DFT results

[rMS-RPBEl] RbNaTeBr6 (space group P312), (11-20) surface, 3.7 Å film (remark: doubtful: it includes the strain energy of another functional's geometry): surface energy = 0.18 J/m²
[r2SCAN] In4Sn5 (010) surface (space group C2/m), 9.6 Å thick film: work function = 4.08 eV
[PBEsol] Na2AgAsS4 (space group I-4), neutral S_Ag center, 32-atom simulation cell: net spin moment of the cell = 0.999 μB, largest spin moment on one atom = 0.147 μB
[HSE06] Pb2CdSeTe2 (11-20) surface (space group P3m1), 10.9 Å thick film: electron affinity = 3.65 eV
[HSE06] tetragonal silver indium sulfide: computed widest gap near the Fermi level = 1.423 eV, computed gap between filled and empty levels = 1.423 eV; vs observed: band gap 1.87 eV (300 K)
[PBEsol] Ti4Fe2As3, (010) film, ~11 Å slab cut parallel to {10-10} of the hexagonal parent structure, with Zr occupying the outermost Ti sites: magnetic moment = 0.35 μB per atom
[HSE06] Mg3Y3Pt2Al (space group P31m), neutral Pt vacancy, 54-atom cell, from the pure elements (remark: doubtful: it includes the strain energy of another functional's geometry): formation energy = 3.03 eV
[HSE06] Pb4SnSe3S2 (space group Cm): computed band gap = 0.39 eV
[HISS] Ta2W (110) surface (space group Cmcm), 9.4 Å thick film (remark: doubtful: it includes the strain energy of another functional's geometry): surface energy = 3.51 J/m²
[r2SCAN] Ru3NiAl6 (010) surface (space group Amm2), 6.5 Å thick film: mean distance to the nearest neighbour = 2.497 Å, distance between the film's outermost nuclei = 4.586 Å, shortest distance between two atoms = 2.376 Å
[r2SCAN+SOC] MoCr4 (space group I4/m), neutral V_Mo center, supercell of 25 atoms, under molybdenum-rich conditions (remark: doubtful: it includes the strain energy of another functional's geometry): formation energy = 3.23 eV
[r2SCAN] La5Sn3O (space group P63/mcm), C_O center, 1 of 4 replaced: density of states within about 0.4 eV of the Fermi level = 0.505 states/eV per atom
[PBEsol] Sn3Ge3Si (space group P1), neutral V_Si center (site 1 of 2), 42-atom simulation cell: mean outward shift of the defect site's first shell of neighbours = -0.499 Å, largest shift of a host atom = 1.936 Å
[PET-OMat-S (machine-learned potential)] Nb2CrMn (space group Fm-3m): longitudinal speed of sound in a polycrystal = 6.001 km/s, transverse speed of sound in a polycrystal = 2.960 km/s, elastic Debye temperature = 403.8 K
[HSE06] orthorhombic LuFeO3 (100) surface, 11.0 Å thick film: ionization energy = 6.05 eV
[PBEsol] BaTeSe2 (space group P4mm), Y_Ba center, 1 of 8 replaced (remark: doubtful: the average over energy may be far from the value at the Fermi level itself, and can even change the other way): density of states within about 0.4 eV of the Fermi level = 0.231 states/eV per atom